Simulation summary

Within GGA-PBEsol, the yttrium ruthenium silicide YRu2Si2 in I4/mmm, tetragonal is found to have a density of 7.090 g/cm³, a mean distance to the nearest neighbour of 2.515 Å, a lattice constant a of 4.137 Å, a lattice constant c of 9.504 Å and a mean distance from the Ru site to its 4 nearest neighbours of 2.356 Å. Experiment gives YRu2Si2 (I4/mmm) a = 4.158, c = 9.546 Å (ThCr2Si2-type body-centered tetragonal, quoted experimental structure). Within GGA-PBE, Ag2CuBi intermetallic in P3m1, trigonal is found to have a density of 9.858 g/cm³, a mean distance to the nearest neighbour of 2.777 Å, a lattice constant a of 3.265 Å, a lattice constant c of 8.911 Å and a mean distance from the Bi site to its 12 nearest neighbours of 3.170 Å. Within GGA-PBEsol, fluorite-type SnO2 in Fm-3m is found to have a density of 7.581 g/cm³, a mean distance to the nearest neighbour of 2.205 Å, a lattice constant a of 5.092 Å and a mean distance from the Sn site to its 8 nearest neighbours of 2.205 Å. When SnO2 (cassiterite, tetragonal, P42/mnm) is measured, the density is 6.992 g/cm³ (X-ray). CoNi3Sn4 intermetallic in R3, rhombohedral was studied in GGA-PBE, where its density equals 9.033 g/cm³, its mean distance to the nearest neighbour equals 2.650 Å, its lattice constant a equals 7.169 Å, its lattice constant c equals 8.794 Å and its mean distance from the Sn site to its 13 nearest neighbours equals 2.915 Å. CaGe3Se2S2 in P4/mmm, tetragonal was studied in GGA-PBEsol, where its density equals 4.659 g/cm³, its mean distance to the nearest neighbour equals 2.767 Å, its lattice constant a equals 5.561 Å, its lattice constant c equals 5.533 Å and its mean distance from the Ge site to its 6 nearest neighbours equals 2.776 Å. Sr2PdMgO4 in P4/mmm was studied in GGA-PBEsol, where its density equals 4.441 g/cm³, its mean distance to the nearest neighbour equals 2.078 Å, its lattice constant a equals 3.868 Å, its lattice constant c equals 9.246 Å and its mean distance from the Mg site to its 2 nearest neighbours equals 1.854 Å. Within r²SCAN, NbTiAl10 intermetallic in R-3, rhombohedral is found to have a density of 3.562 g/cm³, a mean distance to the nearest neighbour of 2.736 Å, a lattice constant a of 4.991 Å, a lattice constant c of 26.62 Å and a mean distance from the Ti site to its 12 nearest neighbours of 2.819 Å. rock-salt ZrN in Fm-3m, cubic (+1.5% [001] uniaxial strain) was studied in GGA-PBEsol, where its density equals 7.324 g/cm³, its mean distance to the nearest neighbour equals 2.272 Å, its shortest distance from N to its first shell of neighbours equals 2.272 Å, its longest distance from N to its first shell of neighbours equals 2.311 Å and its mean transverse strain equals -0.235 %. In experiments on unstrained ZrN (Fm-3m), the density is 7.29 g/cm³. β-FeB (ferromagnetic (010) sheets with alternating magnetization) was studied in GGA-PBE, where its density equals 6.955 g/cm³ and its mean distance to the nearest neighbour equals 1.965 Å. In the lab, FeB (Pnma) shows a density of 6.71 g/cm³ (X-ray density). Within GGA-PBE, ordered Sc0.5Al0.5N in P3m1, trigonal is found to have a density of 3.309 g/cm³, a mean distance to the nearest neighbour of 1.965 Å, a lattice constant a of 3.322 Å, a lattice constant c of 10.49 Å and a mean distance from the Sc site to its 4 nearest neighbours of 2.066 Å. AgPO2 in P4mm, tetragonal (under 1.5 GPa pressure) was studied in GGA-PBEsol, where its density equals 6.024 g/cm³, its mean distance to the nearest neighbour equals 1.927 Å and its mean distance from the P site to its 4 nearest neighbours equals 1.744 Å. CoNi2RhAl4 intermetallic in Imma, orthorhombic was studied in GGA-PBEsol, where its density equals 6.662 g/cm³, its mean distance to the nearest neighbour equals 2.485 Å, its lattice constant a equals 5.752 Å, its lattice constant b equals 8.181 Å and its lattice constant c equals 8.203 Å. HfSi4C5 in P3m1, trigonal was studied in GGA-PBEsol, where its density equals 5.134 g/cm³, its mean distance to the nearest neighbour equals 1.916 Å, its lattice constant a equals 3.152 Å, its lattice constant c equals 13.19 Å and its mean distance from the Hf site to its 4 nearest neighbours equals 2.102 Å. NiZr in Pm-3m was studied in GGA-PBEsol, where its density equals 7.830 g/cm³, its mean distance to the nearest neighbour equals 2.744 Å, its lattice constant a equals 3.168 Å and its mean distance from the Ni site to its 8 nearest neighbours equals 2.744 Å. ordered Nb0.5Ta0.5Ge in Pmm2, orthorhombic was studied in GGA-PBEsol, where its density equals 10.50 g/cm³, its mean distance to the nearest neighbour equals 2.707 Å, its lattice constant a equals 2.934 Å, its lattice constant b equals 4.113 Å, its lattice constant c equals 5.493 Å and its mean distance from the Nb site to its 12 nearest neighbours equals 2.881 Å. ordered AlSb0.5P0.5 in R-3m, rhombohedral was studied in GGA-PBE, where its density equals 4.314 g/cm³, its mean distance to the nearest neighbour equals 2.636 Å, its lattice constant a equals 3.708 Å, its lattice constant c equals 20.04 Å and its mean distance from the Sb site to its 6 nearest neighbours equals 2.904 Å.